DFT results

Crystal	Symmetry	System	experiment	Functional	Remark	Result
AuCuAg6La8	I4/mmm	-	-	r2SCAN	-	mean atomic volume 27.2 Å³/atom
Ni3Sb (111)	Pm-3m	6.4 Å thin film	-	PBEsol	-	specific surface energy 1.36 J m-2
Lu2Pt	Pnma	(010) surface, 9.2 Å film	-	vdW-DF-C09	-	vacuum work function 2.72 eV
ordered Mo0.75W0.25SiGe	Immm	-	-	PET-OMat-S (machine-learned potential)	-	B0 179 GPa
Co3Si	P63/mmc	silicon-site molybdenum, on 1 of 6 sublattice sites	-	r2SCAN	doubtful: a missing or small moment may come from starting with too little spin, or none	density of states within about 0.4 eV of the Fermi energy 1.066 states/eV per atom
Au7Pd5 (100)	C2/m	6.4 Å thin film	-	rev-vdW-DF2	doubtful	density of states within about 0.2 eV of the Fermi energy 0.763 states/eV per atom
ordered Sn0.5Ge0.5Se2	P21/m	nanosheet, 2L	-	LDA	-	IP 5.79 eV
α-Li2O	-	-	band gap 8.0 eV	HISS	-	calculated band gap 7.55 eV
ZnSbI	P21/m	-	-	PBE0	-	calculated band gap 1.74 eV
AlSc3As4S16	I-4	-	-	PET-OMat-S (machine-learned potential)	-	mean atomic volume 27.4 Å³/atom
AuScBaSe3	P21/m	neutral gold-on-scandium antisite, supercell size: 24 atoms	-	PBE0	-	calculated largest eigenvalue gap in the neighborhood of the Fermi level 0.513 eV; calculated highest occupied to lowest unoccupied eigenvalue gap 0.490 eV
Sn3Ge8Si3	Cm	germanium-site aluminum (site 5 of 8), on 1 of 16 sublattice sites	-	r2SCAN	-	lattice constant a 13.65 Å; unit-cell parameter b 4.075 Å; length of lattice vector c 12.42 Å; average bond length at the dopant site (4 nearest neighbors) 2.486 Å; volumetric strain based on volume per atom 0.137 %
Al2GaSb3	P2	aluminum-site germanium (site 1 of 3), on 1 of 8 sublattice sites	-	r2SCAN	-	calculated largest eigenvalue gap in the neighborhood of the Fermi level 0.392 eV; calculated highest occupied to lowest unoccupied eigenvalue gap 0.000 eV
Ti2CF2	-	neutral vacancy on the fluorine sublattice in a sheet, supercell size: 45 atoms	-	HSE06	doubtful	vacuum work function 4.41 eV
MoSTe	P-6m2	-	-	PBEsol+DMFT	-	maximum dynamically screened moment of a d shell in the paramagnetic state 0.092 μB; highest instantaneous on-site magnetic moment of the d electrons 1.767 μB
HfTi2Cu3Ga3	Amm2	-	-	r2SCAN	-	density ρ 8.356 g/cc; ⟨dNN⟩ 2.499 Å; lattice constant a 3.829 Å; unit-cell parameter b 11.05 Å; length of lattice vector c 6.333 Å; mean interatomic distance between hafnium and its 15 nearest neighbouring atoms 2.972 Å